Simulation summary

Within r²SCAN, the silver phosphide AgP2 (P2_1/c) is found to have a shear modulus of 29 GPa and a Young's modulus of 78 GPa.

ZnGa2Al2As4S (R3m) was studied in HSE06, where its net magnetic moment equals 0.00 μB/atom.

TiTa2NbFe8Sn4 (P4/mmm) was studied in r²SCAN, where its volume equals 14.7 Å³/atom.

the bismuth copper indium telluride BiCu2InTe4 (R-3m) was studied in r2SCAN+rVV10, where its density equals 6.74 g/cm³, its energy above competing phases equals 79 meV/atom, its cohesive energy equals 3.12 eV/atom and its states at Fermi level equals 0.08 per eV per atom.

the nickel zirconium nitride NiZrN2 (R-3m) was studied in r²SCAN, where its density equals 5.36 g/cm³ and its cohesive energy equals 5.72 eV/atom.

Within r²SCAN, the strontium gold oxide Sr3Au2O4 (P-42_1c) is found to have a density of 7.03 g/cm³, an energy above competing phases of 61 meV/atom and a cohesive energy of 4.66 eV/atom.

BaSi2 (P4332) was studied in r2SCAN+rVV10, where its formation energy equals -0.47 eV/atom. In experiments on BaSi2 (Pnma), the formation enthalpy is -140 kJ/mol (powder, Knudsen effusion vapour pressures).

the lead sulfide PbS (P6_3/mmc) was studied in r2SCAN+rVV10, where its bulk modulus equals 59 GPa. Measurements on PbS (rocksalt (B1), Fm-3m) find a bulk modulus of 62.8 GPa.

the zirconium tungsten oxide ZrWO4 (C2/m) was studied in r²SCAN (remark: without spin-orbit coupling), where its theoretical band gap equals 0.00 eV.

Within r2SCAN+DMFT at 600 K with a fixed double counting, the molybdenum manganese carbide MoMn3C (P4/mmm) (double counting: fixed, bands: r2scan, kelvin: 600) is found to have a magnetic ions' share of the states at the poorer edge of the gap by DMFT, taken as 0 if there is no gap or a wide band sets it of 0.00 %.

Within r²SCAN, Co5Pd3 intermetallic (P4/mmm) is found to have a largest atomic moment of 2.13 μB, a magnetisation of 1.25 T, a size of the spin polarisation at Fermi level of 62 % and a lead of parallel spins over the best other order of 35 meV per magnetic atom.

Within r²SCAN, the potassium niobium oxide K2Nb5O9 (P4/mmm) is found to have a density of 5.52 g/cm³, an energy above competing phases of 12 meV/atom, a cohesive energy of 6.28 eV/atom and a states at Fermi level of 0.23 per eV per atom.

Within r²SCAN, InVO4 (P21/m) (no spin) is found to have a density of 6.09 g/cm³ and a cohesive energy of 5.15 eV/atom. Experimentally, InVO4 (phase not stated) has a density of 4.61 g/cm³ (crystalline phase).

Within r2SCAN+rVV10, the zirconium tin sulfide Zr2SnS6 (P3m1) is found to have a theoretical least direct gap of 1.91 eV.

the beryllium indium oxide Be3In2O4 (P-42_1m) was studied in r²SCAN, where its volume equals 11.6 Å³/atom.

the yttrium chromium niobium oxide YCrNbO7 (P-1) (spin-restricted) was studied in r2SCAN+rVV10, where its volume equals 12.9 Å³/atom.

Ca2Al2SiO6(OH)2 (I-42m) was studied in r²SCAN, where its shear modulus equals 50 GPa and its Young's modulus equals 129 GPa.

Within r²SCAN, MoSi2-type FeAl2 (I4/mmm) is found to have a density of 4.81 g/cm³, a cohesive energy of 4.21 eV/atom and a states at Fermi level of 0.007 per eV per atom.

the thallium gallium antimonide Tl3GaSb4 (Cm) was studied in r2SCAN+rVV10, where its volume equals 31.3 Å³/atom.

the bismuth cobalt aluminum oxide Bi7CoAl4O18 (P1) was studied in HSE06, where its theoretical least direct gap equals 2.80 eV.

Within r²SCAN, the calcium zinc zirconium sulfide CaZnZrS4 (P4_122) is found to have a density of 3.45 g/cm³, an energy above competing phases of 74 meV/atom and a cohesive energy of 4.68 eV/atom.

Within r2SCAN+rVV10, TiCoZnSb2 (Aem2) is found to have a theoretical band gap of 0.00 eV.

Bi2GeSe5 (P21/c) was studied in r2SCAN+rVV10, where its net magnetic moment equals 0.00 μB/atom.

the cobalt germanide Co2Ge3 (P-3m1) (spin-restricted) was studied in r²SCAN, where its density equals 8.22 g/cm³, its cohesive energy equals 4.16 eV/atom and its states at Fermi level equals 0.552 per eV per atom.

Within r2SCAN+rVV10, CoSc2VN4 (P-1) is found to have a volume of 10.9 Å³/atom.

CaPb(AsO4)2 (I-4m2) was studied in HSE06, where its theoretical band gap equals 1.93 eV.

The (211) surface of D03 Fe3Ga was studied in r²SCAN, where its work function equals 4.25 eV.

Within HSE06, the copper tantalum oxide CuTaO3 (R-3c) is found to have a theoretical least direct gap of 2.16 eV and a theoretical band gap with spin-orbit coupling of 2.07 eV. As measured, it has a band gap of 2.23 eV (powder, diffuse reflectance).

Ti3MoN5 (C2/m) was studied in r²SCAN, where its volume equals 9.8 Å³/atom.

Within r²SCAN, Al3NbO6 (P1) is found to have a density of 4.55 g/cm³, an energy above competing phases of 55 meV/atom and a cohesive energy of 6.50 eV/atom.

Within r²SCAN, TmFeRh2 intermetallic (Fm-3m) is found to have a volume of 15.9 Å³/atom.

Fe5ZnAl9 intermetallic (I4) was studied in r²SCAN, where its shear modulus equals 90 GPa and its Young's modulus equals 216 GPa.